DFT results

| Compound | Space group | System | Method | Remark | Result | expt. |
|---|---|---|---|---|---|---|
| cesium thallium titanium chloride Cs2TlTiCl6 | R-3 | - | r2SCAN50 | doubtful | theoretical largest spacing between adjacent energy levels near the Fermi level 6.771 eV | - |
| scandium copper sulfide Sc2CuS | Cmcm | (001) surface plane, 11.2-Å-thick slab | HSEsol | - | electronic density of states near the Fermi level (within about 0.2 eV) 0.394 states/eV per atom | - |
| gold antimonide Au2Sb | P63/mmc | (0001) surface plane, 12.8-Å-thick slab | DFT (LDA) | doubtful: it includes the strain energy of another functional's geometry | surface formation energy 1.62 J m⁻² | - |
| Ruddlesden-Popper distrontium titanate | I4/mmm | substitutional Cd on the Sr site, 1 out of 10 | DFT-HSE06 | - | substitutional energy 4.62 eV | - |
| CuGaSiSe4 | I-4 | neutral vacancy on the Cu sublattice, relative to the pure elements, supercell of 35 atoms | DFT-HSE06 | doubtful: it includes the strain energy of another functional's geometry | energy of formation 1.73 eV | - |
| In4Ga3As6Sb | R3m | neutral Sb-on-In antisite (site 4 of 4), 42-atom cell, from the pure elements | r2SCAN+D4 | doubtful: it includes the strain energy of another functional's geometry | energy of formation 2.16 eV | - |
| TiNbCN | C2/m | - | DFT-r2SCAN | - | electronic density of states near the Fermi level (within about 0.4 eV) 0.373 states/eV per atom | - |
| chromium titanium zirconium nitride CrTi2ZrN4 | R3m | (11-20) surface plane, 4.6-Å-thick slab | DFT-PBEsol | - | net magnetic moment μ 0.06 μ_B/atom | - |
| palladium phosphide Pd4P | I41/a | (001) surface plane, 11.1-Å-thick slab | DFT-r2SCAN | - | theoretical energy band gap 0.00 eV | - |
| intermetallic Ag4CuIn | P4/mmm | (110) surface plane, 8.4-Å-thick slab | DFT-PBEsol | - | E_vac − EF 4.42 eV | - |
| Zn4RuO6 | R-3c | - | DFT-PBEsol | - | E_f -1.09 eV/atom | - |
| intermetallic MgCuIn4 | I4/mcm | neutral Cu-on-In antisite, 24-atom supercell | r2SCAN+SOC | - | electronic density of states near the Fermi level (within about 0.4 eV) 0.331 states/eV per atom | - |
| intermetallic Ti3Co4Zn | R-3m | substitutional Mn on the Ti site (14-fold site), 1 out of 12 | DFT-r2SCAN | doubtful | unit-cell parameter a 4.141 Å; unit-cell parameter c 20.33 Å; mean dopant-site bond length (CN = 14) 2.695 Å; change in cell volume per atom -0.844 % | - |
| intermetallic InAu2SnBi | C2/m | (010) surface plane, 4.4-Å-thick slab | DFT-PBEsol | - | surface formation energy 0.55 J m⁻² | - |
| intermetallic FeAl6 | Cmcm | substitutional Zn on the Al site (site 2 of 3), 1 out of 24 | r2SCAN+rVV10+SOC | - | electronic density of states near the Fermi level (within about 0.4 eV) 0.296 states/eV per atom | - |
| intermetallic CoNiCu3Al5 | P4mm | - | DFT-r2SCAN | - | unit-cell parameter a 2.907 Å; unit-cell parameter c 14.62 Å | - |
| titanium gallium nitride Ti2GaN | - | (11-20) slab, ~9 Å thick, indexed on the ordered crystal's axes, outermost Ti replaced by Hf | HSEsol | - | theoretical energy band gap 0.00 eV | - |
| intermetallic NbW7 | P4/mmm | substitutional Ti on the W site (site 4 of 4), 1 out of 28 | DFT-HSE06 | - | substitutional energy -0.22 eV | - |
| tin sesquiselenide (Sn2Se3) | Pnma | (001) surface plane, 7.1-Å-thick slab | r2SCAN+rVV10 | doubtful: it includes the strain energy of another functional's geometry | surface formation energy 0.20 J m⁻² | - |
| intermetallic Li3Tl | Fm-3m | substitutional Ge on the Tl site, 1 out of 8 | AM05 | - | electronic density of states near the Fermi level (within about 0.4 eV) 0.377 states/eV per atom | - |
| PdZn8 | I4/mmm | (110) surface, 11.5 Å film | DFT-r2SCAN | - | E_vac − EF 4.39 eV | - |
| Ti3WNi2 | P4/mmm | (101) surface, 11.7 Å film | DFT-PBEsol | - | electronic density of states near the Fermi level (within about 0.2 eV) 1.228 states/eV per atom | - |
| InGa3P2Sb2 | C2 | Al substituting for In, 1 in 4 | DFT-PBEsol | - | theoretical largest spacing between adjacent energy levels near the Fermi level 0.602 eV; theoretical energy gap between occupied and unoccupied states 0.602 eV | - |
| In3GaP4 | I-42m | (100) surface, 14.4 Å film | DFT-r2SCAN | - | theoretical Eg^dir 1.472 eV | In0.75Ga0.25P (P63mc): band gap = 1.6 eV (nanostructure, 10 K, photoluminescence assigned to band-to-band emission) |
| intermetallic La2YNi | P4mm | (110) surface plane, 7.4-Å-thick slab | DFT-r2SCAN | - | electronic density of states near the Fermi level (within about 0.2 eV) 1.259 states/eV per atom | - |
| ordered Zr0.5Ti0.5O2 | - | (110) slab, ~7 Å thick ({100} of the parent tetragonal lattice) | DFT-PBEsol | - | ionization potential (IP) 7.49 eV | - |
| rubidium potassium cadmium phosphide Rb2K2CdP2 | R-3m | (11-20) surface plane, 5.8-Å-thick slab | SG4 | - | theoretical Eg^dir 0.603 eV | - |
| intermetallic Hf4CoAg | P4/mmm | (110) surface plane, 6.7-Å-thick slab | mBEEF | doubtful: it includes the strain energy of another functional's geometry | surface formation energy 1.96 J m⁻² | - |
| cobalt nickel boride CoNi2B | Cmcm | (110) surface plane, 10.3-Å-thick slab | DFT-r2SCAN | - | electronic density of states near the Fermi level (within about 0.2 eV) 0.646 states/eV per atom; near-EF spin polarization -45.52 %; highest spin magnetic moment among all atomic sites 1.917 Bohr magnetons | - |
| KCuFCl2 | I4/mcm | - | DFT-r2SCAN | - | unit-cell parameter a 7.147 Å; unit-cell parameter c 7.761 Å; density 3.226 g cm⁻³; average nearest-neighbour interatomic distance 2.316 Å; smallest interatomic separation 1.940 Å | - |
| intermetallic NbW3Mo6 | P21/m | - | DFT-r2SCAN | - | unit-cell parameter a 7.768 Å; b-axis length 4.477 Å; unit-cell parameter c 9.513 Å; density 12.72 g cm⁻³; average nearest-neighbour interatomic distance 2.713 Å; β angle of the conventional unit cell 105.7 degrees | - |
| ordered In0.8Al0.2P0.4As0.6 | Cm | (010) surface plane, 4.2-Å-thick slab | DFT (LDA) | doubtful: it includes the strain energy of another functional's geometry | surface formation energy 0.62 J m⁻² | - |